Calculated properties

1. CoNi2Ge6 (I4/mmm): SevenNet-0 (machine-learned potential) second-order elastic constant C$_{44}$ 18.80 GPa
2. anatase-type zirconium oxide (I4$_1$/amd): PBEsol (remark: doubtful: it includes the strain energy of another functional's geometry) relative energy vs. the Pnma polymorph -157.0 meV per atom
3. indium gallium selenide In$_5$GaSe$_6$, sheet, strained +0.75% along both in-plane axes: PBE0@PBE IP 6.6 eV
4. orthorhombic calcium manganese oxide Ca$_4$Mn$_2$O$_7$ (Cmce): r2SCAN magnetization M 0.0 μB/atom
5. hexagonal sodium niobium sulfide NaNbS$_2$ (P6$_3$/mmc): PBE a-axis lattice constant 3.423 Å, c 14.17 Å, volumetric mass density 4.160 g cm⁻³, avg. NN distance r$_{NN}$ 2.585 Å, shortest Na–neighbor distance in the first coordination shell 2.806 Å, longest Na–X distance (X = first-shell neighbor) 2.806 Å; vs measured: a = 3.366, c = 14.52 Å (diffraction)
6. trigonal TiSi$_2$C$_3$ (P3m1): rev-vdW-DF2 V/N 11 Å3/atom
7. trigonal BaGaGeH (P3m1), +4.5% biaxial strain parallel to (11-20): r2SCAN lowest ω$_{opt}$(Γ) (< 0 if imaginary) 82.02 cm⁻¹
8. cubic Sr$_2$HfGeO$_6$ (Fm-3m), under an applied pressure of 5 GPa: LDA computed band gap E$_g$ 4.8 eV
9. hexagonal tin monocarbide (P6$_3$mc), relaxed from P63mc polymorph 1: PBE formation enthalpy 0.7 eV per atom
10. monoclinic Bi$_2$SbNi$_3$O$_9$ (C2/m): PBE+U maximum local spin moment 1.760 μB
11. trigonal MoReS$_3$Se (P3m1), -2% biaxial strain parallel to (0001): optB88-vdW density of electronic states g(E) within roughly 0.2 eV on either side of the Fermi level 0.305 states/eV per atom
12. hexagonal zirconium carbide Zr$_3$C$_2$ (P6$_3$/mmc), under an applied pressure of 2 GPa: PBEsol density of electronic states g(E) within roughly 0.2 eV on either side of the Fermi level 0.215 states/eV per atom
13. bcc Fe (Im-3m): LDA second-order elastic constant C$_{12}$ 196.3 GPa, second-order elastic constant C$_{44}$ 154.3 GPa, maximum local spin moment 1.990 μB, isotropic Poisson ratio (VRH) 0.295, aggregate compressional wave velocity V$_P$ 6.789 km s⁻¹, polycrystalline transverse sound velocity 3.662 km s⁻¹; vs measured: C12 = 135 GPa (single crystal, 293 K), C44 = 117.83 GPa (single crystal, 300 K), ordered moment = 2.2 μB (for Fe, neutron scattering), Poisson's ratio = 0.29 (polycrystal, 295 K), longitudinal speed of sound = 5.96 km/s (bulk (plate) velocity), transverse speed of sound = 3.24 km/s (α, 298 K)
14. orthorhombic Sc$_2$ZrAs$_2$S$_2$ (Pmmm), -1.5% biaxial strain parallel to (010): rSCAN density of electronic states g(E) within roughly 0.2 eV on either side of the Fermi level 0.360 states/eV per atom
15. SnGeBi$_4$Te$_8$, sheet, uniaxially strained by +2% along a shortest lattice vector: rSCAN IP 5.2 eV
16. alpha-tungstic oxide (P4/nmm): PBE computed minimum vertical band gap 0.653 eV; vs measured: WO3 (P21/c): smallest direct gap = 3.5 eV (direct optical gap, photoelectrochemical)
17. orthorhombic indium lithium manganese oxide InLiMn$_2$O$_4$ (Pmm2): SevenNet-0 (machine-learned potential) polycrystalline shear modulus in the Voigt-Reuss-Hill approximation 52.01 GPa, Hill Young's modulus E$_H$ 136.2 GPa, isotropic Poisson ratio (VRH) 0.309, aggregate compressional wave velocity V$_P$ 5.887 km s⁻¹, polycrystalline transverse sound velocity 3.093 km s⁻¹, Θ$_D$ (elastic) 459.1 K
18. monoclinic NbAsP (Cm), -2.25% uniaxial deformation along [010], cell otherwise fixed: PBEsol density of electronic states g(E) within roughly 0.4 eV on either side of the Fermi level 0.157 states/eV per atom, ΔE vs. the undeformed cell 7.263 meV per atom, longitudinal stress in uniaxial tension (+) or compression (−) -5.941 GPa
19. AlSb (F-43m): HSE03 computed band gap E$_g$ 1.7 eV; vs measured: band gap = 1.58 eV (zincblende, 300 K)
20. orthorhombic In$_2$GaN$_2$As (Imm2): PBE+D3(BJ) (remark: without LO-TO splitting) highest-frequency Γ mode without LO–TO splitting 554 cm⁻¹
21. Li4Mn3CoO8 (P2): r2SCAN maximum local spin moment 3.680 μB
22. tetragonal GeSi$_2$ (I-4m2), uniaxial strain ε = -1% along [001]: GFN1-xTB (tight binding) V/N 23 Å3/atom
23. tetragonal magnesium tin sulfide MgSnS$_2$ (P4/mmm): PBEsol formation enthalpy -0.9 eV per atom
24. rhombohedral potassium iodate, relaxed from R3: r2SCAN relative energy vs. the P1 polymorph 7.30 meV per atom
25. CoCd2 (Fddd): PBE magnetization M 0.4 μB/atom
26. hexagonal tantalum titanium nitride TaTiN$_2$ (P-6), -0.75% biaxial strain parallel to (0001): PBE computed band gap E$_g$ 0.0 eV
27. monoclinic calcium zinc oxide CaZn$_2$O$_3$ (C2): PBEsol formation enthalpy -1.9 eV per atom
28. cubic intermetallic AgCo$_3$ (Pm-3m), lattice fixed to that of RhCo$_3$: PBE B$_0$ 216 GPa
29. monoclinic Co$_2$Ni$_2$SiGe$_3$ (Pm): PBEsol a-axis lattice constant 5.246 Å, unit cell dimension b 3.302 Å, c 5.828 Å, volumetric mass density 7.915 g cm⁻³, avg. NN distance r$_{NN}$ 2.299 Å, β angle of the conventional unit cell 90.12 °
30. BiSbTa$_2$O$_4$S$_4$, sheet: HSE06 (remark: doubtful) IP 6.8 eV
31. Sn3S2Se4 (R3): PBE+D3(BJ) formation enthalpy -0.4 eV per atom
32. tetragonal SnSi$_4$C$_5$ (I-4): PBEsol polycrystalline transverse sound velocity 6.106 km s⁻¹, Θ$_D$ (elastic) 893.9 K